Ti2IrPdSi4 (space group Pm)
functional: PBE
density of states within about 0.2 eV of the Fermi level: 0.561 states/eV per atom

α-tin
functional: r2SCAN+SOC
calculated band gap: 0.00 eV
measured: band gap 0.0 eV (α, 0 K)

ordered Sc₀.₈₇₅Al₀.₁₂₅N (space group Fmm2)
functional: LDA
remark: doubtful: it includes the strain energy of another functional's geometry
formation energy: -2.13 eV/atom

Pt₃Se₄Te₂, 2D sheet, isotropic in-plane strain of -1%
functional: PBEsol
mean distance to the nearest neighbour: 2.556 Å
height between the outermost atoms: 12.77 Å
shortest distance from Te to its first shell of neighbours: 2.603 Å
longest distance from Te to its first shell of neighbours: 2.624 Å

bcc calcium
functional: r2SCAN
volume: 43.5 Å³/atom
measured: Ca (Fm-3m): volume 43.93 Å³/atom (298 K, diffraction)

ordered Sc₀.₅In₀.₅N (space group P4/mmm)
functional: SevenNet-l3i5+D3(BJ) (machine-learned potential)
lowest optical phonon at the zone centre (negative if imaginary): 150.0 cm⁻¹

Heusler MnNi₂Sn
functional: PBEsol
volume: 13.2 Å³/atom
measured: volume 13.85 Å³/atom (diffraction)

rutile WO2 (space group P42/mnm)
functional: PBEsol
lowest optical phonon at the zone centre (negative if imaginary): 137.2 cm⁻¹